DFT results

ordered LiGe0.5Si0.5 (P4/mmm, tetragonal) was studied in isotropic Eliashberg theory in PBEsol, where its isotropic Migdal–Eliashberg critical temperature equals 3.8 K.
Within isotropic Eliashberg theory in PBEsol, LiTiSiAs (P4/nmm, tetragonal) is found to have an isotropic Migdal–Eliashberg critical temperature of 0.0 K.
Within isotropic Eliashberg theory in PBEsol, silver subfluoride (Ag2F) is found to have an isotropic Migdal–Eliashberg critical temperature of 0.0 K. In experiments on it, the superconducting temperature is 0.066 K.
intermetallic Au2Bi (Fd-3m, cubic) was studied in isotropic Eliashberg theory in PBEsol, where its isotropic Migdal–Eliashberg critical temperature equals 0.4 K. Experimentally, Au2Bi (Fd-3m) has a superconducting temperature of 1.7 K (roughly, by resistivity and heat capacity, on a single crystal).